Computed values

HISS+SOC predicts that K2Li4PSb (Pmm2) (remark: without LO-TO splitting) has a highest Γ-point phonon frequency of 462 cm-1.
LDA gives AuBr (C2/m) (on the lattice of AuI) (remark: without LO-TO splitting) a highest Γ-point phonon frequency of 225 cm-1.
PBEsol gives HfAu<sub>4</sub>Zn<sub>3</sub> (P4/mmm, tetragonal) (remark: without LO-TO splitting) a highest Γ-point phonon frequency of 166 cm-1.
PBEsol gives MoNi<sub>5</sub> (Cmmm, orthorhombic) (2 GPa) (remark: without LO-TO splitting) a highest Γ-point phonon frequency of 279 cm-1.
PET-OMat-S (machine-learned potential) gives BaMoO<sub>4</sub> (barium molybdate) (I4<sub>1</sub>/amd, tetragonal) (remark: without LO-TO splitting) a highest Γ-point phonon frequency of 840 cm-1. In the lab, BaMoO4 (I41/a) shows a highest zone-centre phonon of 892 cm⁻¹ (spontaneous Raman).
LDA gives CaBi<sub>2</sub> (P2<sub>1</sub>/m, monoclinic) (fixed CaSb<sub>2</sub> cell) (remark: without LO-TO splitting) a highest Γ-point phonon frequency of 210 cm-1.
HSE06 predicts that MoSiGe (P3<sub>2</sub>12, trigonal) (remark: without LO-TO splitting) has a highest Γ-point phonon frequency of 369 cm-1.
PBEsol gives Rb2K2SeS (Pmn21) (-0.5% biaxial strain in the (010) plane) (remark: without LO-TO splitting) a highest Γ-point phonon frequency of 187 cm-1.
r²SCAN+D3(BJ) predicts that Cu<sub>2</sub>SnBr<sub>6</sub> (R-3, rhombohedral) (4 GPa) (remark: without LO-TO splitting) has a highest Γ-point phonon frequency of 230 cm-1.
EAM (force field) predicts that MoCo<sub>3</sub> (I4/mmm, tetragonal) (fixed MoPt<sub>3</sub> cell) (remark: without LO-TO splitting) has a highest Γ-point phonon frequency of 158 cm-1.
PBEsol predicts that KNa<sub>2</sub>AuO<sub>2</sub> (Pnnm, orthorhombic) (remark: without LO-TO splitting) has a highest Γ-point phonon frequency of 607 cm-1.
SevenNet-0 (machine-learned potential) gives Li4OCl2 (I4/mmm) (remark: without LO-TO splitting) a highest Γ-point phonon frequency of 575 cm-1.